Computed values

Q: What does SG4 give for the (10-10) surface of Sr2Pt3Zn6 (P-62m) (6.7 Å film)?
A: The work function is 3.1 eV.

Q: What does r²SCAN+SOC give for Ti2MoC2Si (P6_3mc, hexagonal)?
A: The density of states within about 0.4 eV of the Fermi level is 0.337 states/eV per atom.

Q: What does DFT-r2SCAN give for the (010) surface of Ba3Ga2Ge2 (Immm) (10.0 Å film)?
A: The surface energy is 0.8 J/m².

Task: estimate the DFT-PBEsol result for a neutral Sn vacancy in Sr2SnGe2 (P4/mbm) (30-atom cell).
Answer: density of states within about 0.4 eV of the Fermi level 0.509 states/eV per atom

Q: What does r²SCAN+D4 give for neutral Ga_P (next to 2 Ga and 2 In) in In4GaP2As3 (P1, triclinic) (30-site supercell, all Δμ = 0 relative to the elemental phases) (remark: doubtful)?
A: The formation energy is 2.0 eV.

Task: estimate the MS1 result for the cobalt gold selenide Co2AuSe4 (I4_1/amd, tetragonal).
Answer: density of states within about 0.4 eV of the Fermi level 0.353 states/eV per atom

Q: What does DFT-HSE06 give for the calcium molybdenum oxide CaMoO4 (I4_1/amd, tetragonal)?
A: The theoretical widest gap near the Fermi level is 5.433 eV and the theoretical gap between filled and empty levels is 5.433 eV.
As measured, CaMoO4 (tetragonal scheelite, I41/a) has a band gap of 4.5 eV (single crystal, optical absorption).

Task: estimate the TM result for LaRhNiP2 (P4/nmm).
Answer: density of states within about 0.2 eV of the Fermi level 0.378 states/eV per atom

Task: estimate the DFT-HSE06 result for neutral V_La (site 2 of 2) in lanthanum lead tin oxide La2PbSnO6 (R3, rhombohedral) (cell size N_atoms = 40).
Answer: theoretical widest gap near the Fermi level 2.060 eV and theoretical gap between filled and empty levels 0.000 eV

Q: What does WC give for a (001)-oriented surface of intermetallic DyNiIn2 (Cmcm, orthorhombic) (3.7-Å-thick slab) (remark: doubtful: it includes the strain energy of another functional's geometry)?
A: The surface energy is 1.3 J/m².

Q: What does r²SCAN+D4 give for neutral O_i in intermetallic SrAg9Zn3 (C2/m, monoclinic) (cell size N_atoms = 26)?
A: The density of states within about 0.4 eV of the Fermi level is 0.294 states/eV per atom.

Task: estimate the DFT-HSE06 result for neutral Zn_Ag in intermetallic Ag2Zn3Al2 (C2/m, monoclinic) (28-site supercell, all Δμ = 0 relative to the elemental phases) (remark: doubtful: it includes the strain energy of another functional's geometry).
Answer: formation energy 0.1 eV

Q: What does TM give for Re_W in intermetallic WCrMn4 (F-43m, cubic) (1/4 substitution) (remark: doubtful: it includes the strain energy of another functional's geometry)?
A: The substitution energy is -0.3 eV.

Q: What does DFT-PBEsol give for a (110) film of intermetallic MnNi3Ga (ca. 8 Å thick, in the ordered crystal's own setting)?
A: The work function is 4.6 eV.

Task: estimate the DFT-HSE06 result for neutral V_Pd (site 2 of 4) in intermetallic Mg2TaPd9 (P4/mmm, tetragonal) (cell size N_atoms = 24).
Answer: density of states within about 0.4 eV of the Fermi level 0.385 states/eV per atom

Q: What does optPBE-vdW give for the (100) surface of LaRuSn3 (I4mm) (9.5 Å film) (remark: doubtful: it includes the strain energy of another functional's geometry)?
A: The surface energy is 0.9 J/m².

Task: estimate the DFT (LDA) result for a sheet of CaPS3 (C2/m) (2 layers).
Answer: ionization potential 6.9 eV

Task: estimate the HISS result for a (010) film of Ba4Ag2N (about 12 Å thick (on the ordered crystal's own axes), with Sr for the outermost Ba).
Answer: theoretical band gap 0.0 eV

Q: What does DFT-HSE06 give for intermetallic Sr2ZnHg2Al (P-6m2, hexagonal) (remark: doubtful: it includes the strain energy of another functional's geometry)?
A: The energy of mixing from Sr2Zn3Al and Sr2Hg3Al in the P-6m2 structure is -24.37 meV/atom.

Q: What does r²SCAN+rVV10 give for Mg4GaSn5 (P4/mmm)?
A: The volume is 23 Å³ per atom.

Task: estimate the PET-OMat-S (machine-learned potential) result for intermetallic Sc2Pd3PtZn3 (Cm, monoclinic).
Answer: volume 16 Å³ per atom

Q: What does rVV10 give for a sheet of zirconium tantalum selenide Zr2TaSe6 (C2/m, monoclinic) (1 monolayer)?
A: The formation energy is -1.0 eV per atom.

Q: What does LAK give for a neutral Pd-on-Al antisite in SrPd2Al (P63/mmc) (32-atom cell, from the pure elements) (remark: doubtful: it includes the strain energy of another functional's geometry)?
A: The formation energy is 1.0 eV.

Task: estimate the DFT-PBEsol result for the (110) surface of TiIrCoSi (F-43m) (4.2 Å film) (remark: not the ground state).
Answer: net magnetic moment 0.0 μB per atom

Task: estimate the DFT-r2SCAN result for GaAl5P4As2 (Cm, monoclinic).
Answer: lattice constant a 14.52 Å, lattice constant b 3.907 Å and lattice constant c 9.329 Å

Task: estimate the DFT-PBEsol result for a (110)-oriented surface of intermetallic Ti2FeIn (P4/mmm, tetragonal) (6.1-Å-thick slab).
Answer: density of states within about 0.2 eV of the Fermi level 1.097 states/eV per atom

Task: estimate the DFT-HSE06 result for intermetallic Mg4FePt5Pd4 (Cc, monoclinic) (long dopant–dopant distance).
Answer: density of states within about 0.4 eV of the Fermi level 0.328 states/eV per atom, spin polarisation near the Fermi level -9.50 %, net spin moment of the cell 7.912 μB and largest spin moment on one atom 3.584 μB

Task: estimate the DFT-r2SCAN result for intermetallic Sr7Ca3 (P-1, triclinic).
Answer: lattice constant a 5.866 Å, lattice constant b 8.442 Å, lattice constant c 11.17 Å, density 2.328 g/cm³, mean distance to the nearest neighbour 4.150 Å and shortest distance between two atoms 4.111 Å

Task: estimate the DFT-HSE06 result for B27 TiSi (remark: doubtful: it includes the strain energy of another functional's geometry).
Answer: formation energy -0.8 eV per atom
Measurements on it find a formation enthalpy of -159 kJ/mol.

Q: What does optB88-vdW give for neutral V_Ba in barium strontium indium oxide Ba2SrInO (P4/mmm, tetragonal) (40-site supercell, all Δμ = 0 relative to the elemental phases)?
A: The formation energy is 1.5 eV.

Task: estimate the r²SCANh result for Ba_Sr in strontium aluminum oxide SrAl4O7 (C2/c, monoclinic) (1/4 substitution).
Answer: theoretical widest gap near the Fermi level 5.263 eV and theoretical gap between filled and empty levels 5.263 eV
Experiment gives SrAl4O7 (C2/c) an optical gap of 5.11 eV (powder, doped with 15% Dy3+, combustion synthesis, UV absorption).

Q: What does r²SCAN+D3(BJ) give for a sheet of tin zinc oxide Sn2ZnO3 (Pmmn, orthorhombic) (number of layers: 2)?
A: The electron affinity is 3.1 eV.